Crystal	Symmetry	System	Functional	Remark	Result	experimental value
Ga8In3GdF36	P3	-	r2SCAN	the magnetic order is undecided	net magnetic moment 0.15 μB per atom	-
Al13Li12O26	R-3	(01-12) face	r2SCAN	-	work function 6.25 eV	-
V6Sr10O25	P-6	-	r2SCAN	-	volume 15.9 Å³ per atom	-
ZnMn2N	Cmcm	-	r2SCAN	-	shear modulus 76 GPa; Young's modulus 184 GPa	-
vanadyl arsenate (VO(AsO4))	P21/c	-	r2SCAN+rVV10	-	volume 13.0 Å³ per atom	-
tin diselenide (SnSe2)	I-42d	-	r2SCAN+rVV10	-	net magnetic moment 0.00 μB per atom	-
sodium lanthanum sulfide (NaLaS2)	R-3m	-	r2SCAN	-	formation energy -2.13 eV per atom	-
BeB2O4	Cc	-	HSE06	-	calculated band gap 9.83 eV	-
Ni14Zr7Y14CsSi14Cl14	P-3	-	r2SCAN+rVV10	-	net magnetic moment 0.00 μB per atom	-
SrMnO3	Pm-3m	-	harmonic phonons (r2SCAN, with PBEsol+U's Born charges)	-	lowest optical phonon at Γ (negative if imaginary) by r2SCAN 176 cm⁻¹; highest phonon at Γ without the LO shift by r2SCAN 503 cm⁻¹; lowest phonon among the waves that double the cell (negative if imaginary) by r2SCAN 63 cm⁻¹; most imaginary phonon (negative, or 0 if there is none) by r2SCAN 0 cm⁻¹; top of the phonon spectrum by r2SCAN 800 cm⁻¹; mean phonon frequency by r2SCAN 329 cm⁻¹	highest zone-centre phonon = 508 cm⁻¹ (polycrystal, 95.8% dense, 80 K, Raman)
AlCuSc2	Fm-3m	-	r2SCAN+rVV10	-	density 4.09 g/cm³; energy above competing phases 44 meV/atom; cohesive energy 4.42 eV/atom; states at Fermi level 0.62 per eV per atom	-
ternary skutterudite Rh2Ge3Se3	R-3	-	HSE06	-	calculated least direct gap 0.99 eV; calculated band gap with spin-orbit coupling 0.97 eV	-
Ti15GaO32	Pm	-	r2SCAN+U	-	formation energy -3.17 eV per atom	-
Cu2CdO4	I41/amd	-	r2SCAN	-	calculated band gap 0.80 eV	-
zinc-blende beryllium polonide	F-43m	-	r2SCAN+rVV10	-	shear modulus 35 GPa; Young's modulus 86 GPa	-
Ta2CN	I41/amd	(100) face	r2SCAN	-	work function 3.41 eV	-